DFT results

| Crystal | Symmetry | System | Theory | Volume [Å3/atom] | experiment |
|---|---|---|---|---|---|
| CrMoO6 | P4/mmm | at 5 GPa | DFT-PBEsol | 12 | - |
| Zr2TiN3 | I4/mmm | - | SevenNet-0 (machine-learned potential) | 11 | - |
| beta-brass (CuZn) | Pm-3m | - | DFT-PBEsol | 12 | volume = 12.77 Å³/atom (diffraction) |
| GaAlNP | P3m1 | under biaxial strain of -0.8% in the (0001) plane | SevenNet-l3i5 (machine-learned potential) | 15 | - |
| TaSbO5 | Cmmm | at 20 GPa | DFT-PBEsol | 16 | - |
| AgSe2NbO7 | Cmcm | - | LDA+U | 13 | volume = 14.10 Å³/atom (293 K, diffraction) |
| Cd4S3Te | P3m1 | under biaxial strain of -3.6% in the (0001) plane | vdW-DF-C09 | 26 | - |
| NbW2Mo2 | Fmmm | +2% biaxial strain in the (100) plane | DFT-PBEsol | 16 | - |
| MgPb2TeO6 | Fm-3m | - | MACE-MPA-0 (machine-learned potential) | 13 | volume = 12.79 Å³/atom (diffraction) |
| In5Ga3N8 | P-4 | +0.5% biaxial strain in the (001) plane | DFT-PBE | 14 | - |
| Mg2AgCd | Fm-3m | at 8 GPa | WC | 17 | - |
| Y2TiAlO6 | Fm-3m | - | SevenNet-0 (machine-learned potential) | 11 | - |
| GeSi3 | Cm | ε_[001] = -2%, uniaxial | GFN1-xTB (tight binding) | 24 | - |
| Y2Sc3InP6 | Cm | - | DFT-PBE | 21 | - |
| SrZn2PAs | P4mm | - | PET-OMAD-S (machine-learned potential) | 23 | - |
| Sc2AlGaN4 | P3m1 | ε_[1-100] = -3.6%, uniaxial | PET-OMat-S (machine-learned potential) | 13 | - |
| Sc2InGaO6 | P-3m1 | - | DFT-PBE | 13 | - |
| Ta4AsBr | P4mm | - | MACE-MPA-0 (machine-learned potential) | 22 | - |
| AlBN2 | R3m | - | DFT-PBEsol | 8 | - |
| GeSi3O8 | P3 | at 6 GPa | DFT-PBEsol | 14 | - |
| CoFe | Imma | started as Imma | PET-OMat-S (machine-learned potential) | 11 | CoFe (Pm-3m): volume = 11.66 Å³/atom (diffraction) |
| Ta2TiMoS8 | Pmm2 | under biaxial strain of +0.5% in the (010) plane | rev-vdW-DF2 | 19 | - |
| TaNbO4 | P21/c | under biaxial strain of +3.6% in the (100) plane | SevenNet-l3i5 (machine-learned potential) | 13 | - |
| Zn3SSe2 | Cmc21 | under biaxial strain of -4.5% in the (100) plane | DFT-PBEsol | 20 | - |